Calculated properties

Ba2GdInTe5 (Cmc21) was studied in HSEsol, where its magnetization M equals 0.78 μB/atom.
Within r2SCAN+rVV10, CsCl-type LuIr is found to have a volume of 18.3 A^3/atom. Experiment gives LuIr (Pm-3m) a volume of 18.50 Å³/atom (diffraction).
Within RPBE, LiN3 (C2/m) is found to have a volume of 12.4 A^3/atom.
Within r2SCAN+D3, TbMnO3 (Pnma) (remark: the highest of several in any direction; with HSE06's ε∞) is found to have a νLO(Γ) of 737 1/cm.
Within DFT-r2SCAN, pyrite-type SiP2 (Pa-3) is found to have a lattice parameter a of 5.725 angstrom. As measured, it has a = 5.704 Å (cubic pyrite-type, powder X-ray diffraction).
BaSm2Ti4O12 (Pm) was studied in PBE0 (remark: 4f levels left out), where its calculated energy band gap equals 4.61 eV.
witherite (BaCO3) (Pnma) was studied in optB88-vdW, where its lattice parameter a equals 6.344 angstrom, its b equals 5.350 angstrom and its c equals 8.932 angstrom. Experiment gives it a = 6.428, b = 5.313, c = 8.896 Å (diffraction, on the paper's own axes).
Within optB86b-vdW, CsPbI2Br (Pnma) is found to have a volume of 44.5 A^3/atom. Measurements on CsPbI2Br (P21/m) find a volume of 48.16 Å³/atom (295 K, diffraction).
cubic BAs was studied in DFT-HSE06, where its volume equals 13.6 A^3/atom. As measured, it has a volume of 13.63 Å³/atom (diffraction).
Within LAK, KH (Fm-3m) is found to have a formation enthalpy of -0.34 eV atom⁻¹. When it is measured, the formation enthalpy is -57.7 kJ/mol (powder, tabulated standard enthalpy of formation).
NbFeSb (F-43m) (on the r2SCAN structure) was studied in RPA, where its bulk modulus K equals 167 GPa.
rutile MnF2 (P42/mnm) was studied in BEEF-vdW (remark: without LO-TO splitting), where its maximum zone-center phonon frequency (no LO-TO splitting) equals 437 1/cm. Experiment gives it a highest zone-centre phonon of 476 cm⁻¹ (rutile, single crystal, 298 K, B2g, highest Raman-active mode; infrared modes not listed, Raman scattering).